Computed values

With DFT (r2SCAN), we obtain for chromium(II) selenide (CrSe) (#194) a density of states within about 0.4 eV of the Fermi level of 0.405 states/eV per atom, a spin polarisation near the Fermi level of 95.46 %, a highest zone-centre vibration of the computed cell of 245.0 cm⁻¹ and a largest spin moment on one atom of 3.858 μB. In the lab, it shows an ordered moment of 2.9 μB (powder, for Cr, in the basal plane, neutron diffraction).

Calculations on Rh2NiAl3 intermetallic (#123) with HSEsol yield a density of states within about 0.4 eV of the Fermi level of 0.252 states/eV per atom.

Calculations on MnPd3 intermetallic (#166) with DFT (r2SCAN) yield a density of states within about 0.4 eV of the Fermi level of 0.747 states/eV per atom, a spin polarisation near the Fermi level of -21.44 % and a largest spin moment on one atom of 4.254 μB. In experiments on MnPd3 (tetragonal, I4/mmm), the ordered moment is 4.1 μB (for Mn, 77 K).

Calculations on Nb4Mo intermetallic (#2) with HSE12s yield a density of states within about 0.4 eV of the Fermi level of 0.941 states/eV per atom.

Calculations on calcium zinc silicide (CaZnSi) (#63) with vdW-DF-C09 yield a density of states within about 0.4 eV of the Fermi level of 0.278 states/eV per atom.

With DFT (PBEsol), we obtain for ZrRh2Ga intermetallic (#71) a density of states within about 0.4 eV of the Fermi level of 0.314 states/eV per atom and a highest zone-centre vibration of the computed cell of 226.4 cm⁻¹.

Calculations on Al2Ga4HgAgY2 (#21) with DFT (PBEsol) yield a density of states within about 0.4 eV of the Fermi level of 0.288 states/eV per atom, a shear modulus (Hill average) of 44.04 GPa, a Young's modulus (Hill average) of 113.3 GPa, a highest zone-centre vibration of the computed cell of 304.0 cm⁻¹, an energy of mixing from YAgGa2Al and YHgGa2Al in the I-4m2 structure of -9.007 meV/atom and a Poisson's ratio (Hill average) of 0.286.

Calculations on SrCu2Al intermetallic (#12) with r2SCAN+D3(BJ)-ATM (remark: doubtful: the k-mesh, or the interpolation on it, may be too coarse) yield a density of states within about 0.4 eV of the Fermi level of 0.498 states/eV per atom.

With AM05, we obtain for Zr2TiPd3Zn6 (Imm2) a density of states within about 0.4 eV of the Fermi level of 0.456 states/eV per atom.

Calculations on Mg2Ag2PdSn (Cm) with DFT (PBEsol) yield a density of states within about 0.4 eV of the Fermi level of 0.247 states/eV per atom and a highest zone-centre vibration of the computed cell of 256.1 cm⁻¹.

Calculations on Hf3ZrIn2 intermetallic (#164) with revTPSS yield a density of states within about 0.4 eV of the Fermi level of 0.985 states/eV per atom.

Calculations on Pt4Mg3In5 intermetallic (#215) with DFT (LDA) yield a density of states within about 0.4 eV of the Fermi level of 0.436 states/eV per atom.

With r2SCAN+SOC, we obtain for Hf2TaNbGe2 (Immm) a density of states within about 0.4 eV of the Fermi level of 0.451 states/eV per atom.

Calculations on Hf2ZrGa3Al6 (Fmmm) (+1.6% biaxial strain in the (001) plane, other dimensions held) with DFT (r2SCAN) yield a density of states within about 0.4 eV of the Fermi level of 0.289 states/eV per atom, an energy relative to the unstrained cell of 8.030 meV/atom and a mean in-plane stress, positive in tension of 4.476 GPa.

Calculations on Y2InGaSe (Cm) with DFT (PBEsol) yield a density of states within about 0.4 eV of the Fermi level of 0.246 states/eV per atom and a highest zone-centre vibration of the computed cell of 240.7 cm⁻¹.

With v2-sregTM, we obtain for Hg4SiGe3Te4 (#156) (-0.75% biaxial strain in the (0001) plane) a density of states within about 0.4 eV of the Fermi level of 0.203 states/eV per atom.

Calculations on Pb2SiGe5 (Cm) with DFT (PBEsol) yield a density of states within about 0.4 eV of the Fermi level of 0.175 states/eV per atom, a shear modulus (Hill average) of 26.91 GPa, a Young's modulus (Hill average) of 69.05 GPa, a highest zone-centre vibration of the computed cell of 349.9 cm⁻¹, an energy of mixing from PbSi3 and PbGe3 in the C2/m structure of 5.734 meV/atom and a Poisson's ratio (Hill average) of 0.283.

Calculations on SrAg5 (F-43m) with DFT (PBEsol) yield a density of states within about 0.4 eV of the Fermi level of 0.450 states/eV per atom.

With optB88-vdW, we obtain for Zn3N2 (C2/m) a density of states within about 0.4 eV of the Fermi level of 0.034 states/eV per atom.

With DFT (PBEsol), we obtain for In2ICl (#12) a density of states within about 0.4 eV of the Fermi level of 0.078 states/eV per atom, a shear modulus (Hill average) of 6.73 GPa, a Young's modulus (Hill average) of 17.49 GPa, a highest zone-centre vibration of the computed cell of 219.5 cm⁻¹, a Poisson's ratio (Hill average) of 0.300 and a longitudinal speed of sound in a polycrystal of 2.313 km/s.

With DFT (PBEsol), we obtain for hafnium titanium tantalum silicide (HfTiTa6Si4) (#38) a density of states within about 0.4 eV of the Fermi level of 0.586 states/eV per atom, a shear modulus (Hill average) of 125.9 GPa, a Young's modulus (Hill average) of 314.0 GPa, a highest zone-centre vibration of the computed cell of 437.1 cm⁻¹, an energy of mixing from HfTa3Si2 and TiTa3Si2 in the Fmm2 structure of 0.442 meV/atom and a Poisson's ratio (Hill average) of 0.247.

Calculations on tantalum niobium titanium sulfide (Ta2NbTiS8) (#25) with HSE06+D3(BJ) (remark: doubtful: the cell isn't fully relaxed) yield a density of states within about 0.4 eV of the Fermi level of 0.193 states/eV per atom, a spin polarisation near the Fermi level of 26.02 % and a largest spin moment on one atom of 0.327 μB.

Calculations on AuCu4In3 intermetallic (#25) with DFT (r2SCAN) yield a density of states within about 0.4 eV of the Fermi level of 0.384 states/eV per atom and a highest zone-centre vibration of the computed cell of 258.8 cm⁻¹.

Calculations on Ni3Ir3Fe3V2Nb (#2) with DFT (PBEsol) (remark: doubtful) yield a density of states within about 0.4 eV of the Fermi level of 0.703 states/eV per atom, a spin polarisation near the Fermi level of -29.02 %, a shear modulus (Hill average) of 136.9 GPa, a Young's modulus (Hill average) of 348.1 GPa, a highest zone-centre vibration of the computed cell of 274.6 cm⁻¹ and a largest spin moment on one atom of 1.991 μB.

With vdW-DF3-opt2, we obtain for Zr4FeNi intermetallic (#97) a density of states within about 0.4 eV of the Fermi level of 1.215 states/eV per atom and an energy of mixing from Zr2Ni and Zr2Fe in the I4/mcm structure of 14.20 meV/atom.

Calculations on B5AlAs2Sb4 (#156) with DFT (PBEsol) yield a density of states within about 0.4 eV of the Fermi level of 0.185 states/eV per atom.

With DFT (LDA), we obtain for barium copper silver germanide (Ba2CuAgGe6) (#38) a density of states within about 0.4 eV of the Fermi level of 0.251 states/eV per atom.

Calculations on yttrium scandium sulfide (YScS2) (#123) with DFT (LDA) yield a density of states within about 0.4 eV of the Fermi level of 0.483 states/eV per atom, a shear modulus (Hill average) of 54.96 GPa, a Young's modulus (Hill average) of 141.8 GPa, a highest zone-centre vibration of the computed cell of 356.2 cm⁻¹, an energy of mixing from ScS and YS in the Fm-3m structure of 44.34 meV/atom and a Poisson's ratio (Hill average) of 0.290.

Calculations on TaV2C3 (P-6m2) with DFT (PBEsol) yield a density of states within about 0.4 eV of the Fermi level of 0.775 states/eV per atom, a spin polarisation near the Fermi level of 2.91 %, a shear modulus (Hill average) of 134.3 GPa, a Young's modulus (Hill average) of 350.0 GPa, an elastic constant C11 of 495.1 GPa and an elastic constant C12 of 172.6 GPa.

Calculations on Mn4Al3In intermetallic (#139) with DFT (r2SCAN) yield a density of states within about 0.4 eV of the Fermi level of 0.576 states/eV per atom, a spin polarisation near the Fermi level of -27.39 %, a highest zone-centre vibration of the computed cell of 333.7 cm⁻¹, a largest spin moment on one atom of 3.166 μB and an energy of mixing from MnAl and MnIn in the P4/mmm structure of 68.34 meV/atom.

Calculations on HfVSn intermetallic (#139) with hybrid DFT (HSE06) yield a density of states within about 0.4 eV of the Fermi level of 0.441 states/eV per atom.

With WC, we obtain for Ge5Sn3C6 (#8) a density of states within about 0.4 eV of the Fermi level of 0.222 states/eV per atom.